Calculated properties

Within HSE06, Ga2InPd4Sc (#123) is found to have a DOS within ~0.2 eV of E_F of 0.355 states/eV per atom.
Within HISS, BiHgLiF6 (#143) (+1% [0001] uniaxial strain) is found to have a calculated E_g^dir of 6.307 eV.
As measured, Mn3Co2O8 (Pmn21) has a volume of 10.16 Å³/atom (diffraction). Within PBEsol, Mn3Co2O8 (#186) (remark: not the ground state) is found to have an atomic volume of 9.4 Å3/atom.
Zr4V3CrGe4 (C2/m) was studied in PBEsol, where its atomic volume equals 16.3 Å3/atom.
B6NP5 (#25) was studied in LDA, where its atomic volume equals 10.3 Å3/atom.
Within r2SCAN, AlGa3AsN3 (#6) is found to have a lowest zone-center optical phonon frequency (negative if imaginary) of 80.41 cm^-1.
Ni6Ge2Si (#189) ((0001) in-plane biaxial strain of +1%) was studied in HSE06, where its DOS within ~0.2 eV of E_F equals 0.199 states/eV per atom.
Experiment gives Al3Ti (I4/mmm) a bulk modulus of 105.6 GPa (tI8, polycrystal, average of single-crystal constants). D022 Al3Ti (#139) was studied in PET-OMAD-S (machine-learned potential), where its incompressibility equals 100 GPa.
Within r2SCAN, In4Al2N3P3 (C222) is found to have an E_f of -0.32 eV/atom.
Within PBEsol, ScTiPd2 (P4/mmm) (remark: without LO-TO splitting) is found to have a highest phonon wavenumber at q = 0 (without LO–TO splitting) of 264 cm^-1.
Al4PAs2Sb (#160) was studied in PBEsol, where its shear sound speed (polycrystalline) equals 3.217 km s⁻¹ and its Debye temperature Θ_D from the average sound velocity equals 370.8 K.
Experiment gives unstrained GaAgSe2 (chalcopyrite, I-42d) a band gap of 1.83 eV (300 K). GaAgSe2 (#115) (+2.4% [110] uniaxial strain) was studied in GW (G0W0@r2SCAN), where its calculated bandgap energy equals 0.78 eV.
Within GW (G0W0@r2SCAN), B3N2As (#21) is found to have a calculated E_g^dir of 1.752 eV.
Pb2SnSTeSe (Imm2) was studied in LAK, where its calculated bandgap energy equals 0.96 eV.
Within HISS, LuScSe2 (R3m) is found to have an atomic volume of 21.2 Å3/atom.
Within B1WC, Li2H6PtO6 (P-3) (-2.25% biaxial strain in the (0001) plane) is found to have a calculated bandgap energy of 4.38 eV.
CoCu (Pm-3m) was studied in HISS (remark: doubtful), where its atomic volume equals 12.8 Å3/atom.
SiGe9 (I-4m2) (+1.6% uniaxial strain along [110]) was studied in LDA, where its lowest zone-center optical phonon frequency (negative if imaginary) equals 64.96 cm^-1.
Within PBEsol+D3(BJ), MgSr7Si4 (#215) (remark: doubtful: the gap is so narrow that the bands may be inverted) is found to have an electron effective mass of 0.18 m₀.
ZnPb3SeTe3 (#6) was studied in HSE03, where its electron effective mass equals 0.28 m₀.
Rb2NaTa3O9 (P-3m1) was studied in HSE06, where its E_f equals -2.66 eV/atom.
Within WC, fluorite-type Sn2Pt ((110) in-plane biaxial strain of -2.4%) is found to have a DOS within ~0.2 eV of E_F of 0.355 states/eV per atom and an avg. Fermi velocity v_F of 8.467 10⁵ m/s.
Ti2Se (#194) was studied in optB88-vdW, where its E_f equals -0.75 eV/atom.
AuCuRb2C4 (#47) was studied in Hartree-Fock+SOC, where its atomic volume equals 30.1 Å3/atom.